DFT results

At the PET-OMat-S+D3(BJ) (machine-learned potential) level, rhombohedral ordered TlGaSe1.5Te0.5 (space group R3m) (+2.4% biaxial strain in (0001), no Poisson relaxation) (remark: without LO-TO splitting) shows a highest phonon wavenumber at q = 0 (without LO–TO splitting) of 265 cm⁻¹. At the PET-OMAD-S (machine-learned potential) level, La4CuZn (space group P4/mmm) (remark: doubtful: it relaxed to a cell whose proportions differ from the given one's by over 8%) shows a lowest zone-center optical phonon frequency (negative if imaginary) of 36.28 cm⁻¹. According to DFT (PBEsol), rhombohedral ordered Cd0.2Zn0.8Se (space group R3m) (remark: without LO-TO splitting) has a highest phonon wavenumber at q = 0 (without LO–TO splitting) of 238 cm⁻¹. At the WC level, monoclinic ordered In0.25Ga0.25Al0.5Sb0.5As0.5 (space group Cm) (under uniaxial strain of +3.6% in the [010] direction, other dimensions fixed) shows a calculated minimum direct band gap of 0.168 eV. At the TPSSh level, Cd2Hg2SeTe3 (space group Pmm2) shows a calculated minimum direct band gap of 0.484 eV. At the PET-OMAD-S (machine-learned potential) level, orthorhombic CaCdCu4O6 (space group Pmm2) (biaxial ε∥ = +1.5%, (100) plane) shows a lowest zone-center optical phonon frequency (negative if imaginary) of 70.01 cm⁻¹. At the r2SCAN+SOC level, monoclinic Ag2GeHgSe3Te (space group Cm) (pressure: 4 GPa) shows an atomic volume of 25.3 A^3/atom. At the DFT-LDA level, triclinic ordered Al0.5Ga0.5PTe3Se (space group P1) (remark: doubtful: it includes the strain energy of another functional's geometry) shows an excess enthalpy over a mechanical mixture of P1 AlPTe3Se and P1 GaPTe3Se of 0.047 meV per atom. At the PET-OMAD-S (machine-learned potential) level, CdHg2S3 (space group P3m1) shows an atomic volume of 25.1 A^3/atom. According to r2SCAN+rVV10, cubic ordered BaZr0.5Ti0.5O3 (space group Fm-3m) has an atomic volume of 13.7 A^3/atom. According to r2SCAN+D3(BJ)-ATM, orthorhombic BrCl3K2O2Os (space group Fmm2) (remark: doubtful) has a directional harmonic mean hole mass ⟨1/mh*⟩⁻¹ of 2.026 m₀. According to DFT (PBEsol), monoclinic Au3F2H4K3 (space group Cm) has an atomic volume of 21.0 A^3/atom. At the vdW-DF-cx level, monoclinic Ba2Nb2O7 (space group C2/m) shows a calculated minimum direct band gap of 4.476 eV. At the r2SCAN+rVV10 level, monoclinic ordered Sb2Te0.5Se2.5 (space group Cm) (remark: doubtful: it includes the strain energy of another functional's geometry) shows a formation energy from the elements of -0.25 eV atom⁻¹. At the HSE06 hybrid DFT level, A15 V3Ge (space group Pm-3n) (-1.2% uniaxial strain along [110]) shows a calculated bandgap of 0.00 eV. As measured, unstrained V3Ge (Pm-3n) has a band gap of 0 eV (a metal, no gap). At the HSE12 level, rhombohedral CdHfN2 (space group R-3m) shows a calculated minimum direct band gap of 3.753 eV. At the TM level, YAgPb2S4 (space group P2/m) (remark: doubtful) shows a CBM effective mass of 0.38 m₀. At the rSCAN level, hexagonal BrF2Na (space group P6_3/mmc) shows a directional harmonic mean hole mass ⟨1/mh*⟩⁻¹ of 1.262 m₀. According to DFT (PBEsol), tetragonal CdHf5 (space group P4/mmm) (under uniaxial strain of +2% in the [100] direction, other dimensions fixed) (remark: without LO-TO splitting) has a highest phonon wavenumber at q = 0 (without LO–TO splitting) of 139 cm⁻¹. At the TM level, tetragonal InTi8 (space group I4/mmm) shows a formation energy from the elements of -0.07 eV atom⁻¹. At the r2SCAN meta-GGA level, cubic GeOs2Ti (space group Fm-3m) shows a formation energy from the elements of -0.44 eV atom⁻¹. At the DFT (PBEsol) level, A15 IrV3 (space group Pm-3n) (biaxial ε∥ = +2.4%, (111) plane) (remark: without LO-TO splitting) shows a highest phonon wavenumber at q = 0 (without LO–TO splitting) of 318 cm⁻¹. According to r2SCAN meta-GGA, MgO (space group Fm-3m) (-1% uniaxial strain along [001]) has a calculated bandgap of 5.77 eV. In experiments on unstrained MgO (rocksalt, Fm-3m), the band gap is 7.5 eV (direct). At the DFT (PBEsol) level, trigonal ordered Hg0.125Zn0.875S0.875Se0.125 (space group P3m1) (remark: without LO-TO splitting) shows a highest phonon wavenumber at q = 0 (without LO–TO splitting) of 336 cm⁻¹. At the MACE-MPA-0 (machine-learned potential) level, monoclinic GaNa3O8P2 (space group C2/m) shows a formation energy from the elements of -2.33 eV atom⁻¹. At the TM level, MoSi (space group Pm-3m) shows a formation energy from the elements of -0.24 eV atom⁻¹. At the WC level, trigonal CGe2NZr4 (space group P-3m1) shows a DOS within ~0.2 eV of EF of 0.389 states/eV per atom. According to DFT (PBEsol), hexagonal Ga5IrZr3 (space group P-62m) has a formation energy from the elements of -0.71 eV atom⁻¹. At the r2SCAN meta-GGA level, orthorhombic AuPd2Zr (space group Fmmm) shows a unit-cell parameter a of 5.740 Å, a unit-cell edge length b of 5.747 Å, a cell length c of 8.106 Å, a density ρ of 12.45 g/cm^3, a mean NN distance of 2.869 Å and a mean interatomic distance between gold and its 12 nearest neighbouring atoms of 2.870 Å. According to DFT (PBEsol), trigonal Au2InPdSb (space group P3m1) (remark: without LO-TO splitting) has a highest phonon wavenumber at q = 0 (without LO–TO splitting) of 152 cm⁻¹. At the DSH level, MoTe2 (space group P63mc) shows a calculated bandgap of 1.26 eV. When MoTe2 (phase not stated) is measured, the band gap is 1.0 eV (bulk). According to DFT (PBEsol), monoclinic ordered MgZr0.5Ti1.5O5 (space group Cm) has a formation energy from the elements of -3.11 eV atom⁻¹.